First-principles data

[DFT (PBE)] CoGe2Pt (100) surface (space group No. 31), 3.6 Å thick: work function = 4.67 eV
[DFT (PBEsol)] CdS2SeZn2 (space group No. 119), neutral Cd vacancy (V(Cd)), pure-element reservoirs, 30-atom supercell: formation energy E_f = 3.57 eV
[MACE-MPA-0 (machine-learned potential)] ordered Hf0.4Zr0.6N (space group No. 12): bulk modulus B = 260 GPa
[r²SCAN+D3(BJ)] TiMoSe4 (space group P-6m2): density of states within about 0.4 eV of the Fermi energy = 0.274 states/eV per atom
[HSE06@PBE] wurtzite carborundum (10-10) surface, slab thickness 5.4 Å, H-passivated: valence band maximum below the vacuum level = 5.67 eV
[rSCAN] ordered WGe0.25Si1.75 (space group No. 38): density of states within about 0.4 eV of the Fermi energy = 0.111 states/eV per atom
[DFT (PBE)] HfVO4, (110) film, about 7 Å thick ({100} on the underlying tetragonal axes): maximum site-projected spin moment = 1.287 μB
[SevenNet-0 (machine-learned potential)] Cs2Ni2PdSe4 (space group No. 12): bulk modulus B = 17 GPa
[RPBE] ordered ScTa0.5Nb0.5O4 (001) surface (space group No. 71), 10.3 Å thick: valence band maximum below the vacuum level = 6.87 eV
[PET-OMat-S+D3(BJ) (machine-learned potential)] ordered Sc0.5In0.5N (space group No. 12): modulus of rigidity (Hill average) = 113.1 GPa, Young's modulus E in the Hill approximation = 281.5 GPa
[revPBE+D3] monoclinic CDP (space group No. 11), substitutional Si impurity at the P site (Si(P)), 1 of 4 replaced (remark: doubtful: it includes the strain energy of another functional's geometry): energy of substitution = 0.94 eV
[DFT (LDA)] AgNiSn2 (space group P-3m1), (10-10) surface, 7.2 Å film: work function = 4.22 eV
[DFT (r2SCAN)] ordered CdSe0.5Te0.5 (11-20) surface (space group No. 156), 4.4 Å thick: surface energy σ = 0.23 J/m²
[LDA (VWN)] Mg (space group Im-3m): calculated energy gap = 0.00 eV; vs observed: Mg (phase not stated): band gap 0 eV (a metal, no gap)
[DFT (PBEsol)] ordered Hf0.5Ti0.5 (space group No. 5): unit-cell edge length a = 9.431 Å, lattice parameter b = 5.154 Å, lattice constant c = 5.658 Å, volumetric mass density = 9.835 g cm⁻³, ⟨d_NN⟩ = 2.860 Å, cell angle beta (conventional cell) = 123.5 °
[DFT (LDA)] ordered Si0.5Ge0.5O2 (100) surface (space group No. 4), 4.4 Å thick: electron affinity (EA) = 4.54 eV
[DFT (LDA)] gallium(III) nitride, neutral Ga vacancy (V(Ga)), +4.5% biaxial (0001) strain, 36-atom supercell, N-rich conditions (remark: doubtful: it includes the strain energy of another functional's geometry): formation energy E_f = 6.31 eV
[RPBE] omega-phase titanium (10-10) surface, 5.1 Å thick: work function = 3.71 eV; vs observed: Ti (P63/mmc): work function 4.09 eV (thermionic emission)
[PBE+rVV10L] ZnIn2S4, sheet, under +1.2% of biaxial strain in its plane (remark: doubtful): work function = 4.45 eV
[DFT (PBE)] ordered Ta0.5Nb0.5 (space group No. 65) (remark: doubtful: it includes the strain energy of another functional's geometry): heat of formation = 0.01 eV/atom
[HSEsol] ordered In0.5Al0.5As0.5Sb0.5 (space group No. 156): calculated direct gap E_g,dir = 0.575 eV
[PBE+D3] ordered CdS0.4Se0.4Te0.2 (space group No. 119), substitutional Ga impurity at the Cd site (Ga(Cd)) (next to 2 Se and 2 Te), 20% Ga-doped: calculated electronic gap between occupied and empty levels = 0.000 eV
[vdW-DF-cx] magnesite (magnesium carbonate), substitutional N impurity at the O site (N(O)), 1 of 18 replaced: total spin magnetic moment of the cell = 1 μB, maximum site-projected spin moment = 0.756 μB
[PET-OMat-S (machine-learned potential)] ordered Hf0.5Ti0.5O2 (100) surface (space group No. 113), 9.5 Å thick: surface energy σ = 0.85 J/m²
[DFT (PBE)] antiferrodistortive strontium titanium oxide, neutral Ti vacancy (V(Ti)), pure-element reservoirs, 40-atom supercell (remark: doubtful: it includes the strain energy of another functional's geometry): formation energy E_f = 14.62 eV
[PET-OMat-S (machine-learned potential)] BiLiPd2 (space group No. 123): heat of formation = -0.33 eV/atom
[HSE06@PBE] ClKO3 (100) surface (space group No. 62), 13.8 Å thick: electron affinity (EA) = 0.72 eV
[hybrid DFT (HSE06)] low cristobalite (silicon dioxide), (001) surface, 8.8 Å thick: calculated direct gap E_g,dir = 5.421 eV; vs observed: bulk SiO2 (P42/mnm): optical gap 8.75 eV (single crystal, 290 K, optical absorption threshold)
[DFT (r2SCAN)] rock-salt zinc(II) oxide (space group No. 225): volume = 9.7 Å³/atom; vs observed: ZnO (P63mc): volume 11.90 Å³/atom (298 K, diffraction)
[DFT (PBEsol)] orthorhombic vanadia (010) surface (space group No. 59), 11.7 Å thick: electron affinity (EA) = 5.44 eV; vs observed: V2O5 (Pmmn): electron affinity 6.46 eV
[DFT (PBE)] ordered Sc0.75Ga0.25N (space group No. 221) (remark: doubtful: it includes the strain energy of another functional's geometry): ΔE_mix vs. Fm-3m ScN and Fm-3m GaN = 55.67 meV per atom
[DFT (PBE)] MgZnSi2O6 (space group R3): elastic stiffness constant C44 = 57.93 GPa, highest Γ-point phonon frequency of the simulation cell = 754.1 cm-1, Poisson's ratio (Voigt–Reuss–Hill average) = 0.281, polycrystalline P-wave velocity = 8.424 km/s, transverse sound velocity v_t of the polycrystalline aggregate = 4.652 km/s, elastic Debye temperature θ_D = 736.5 K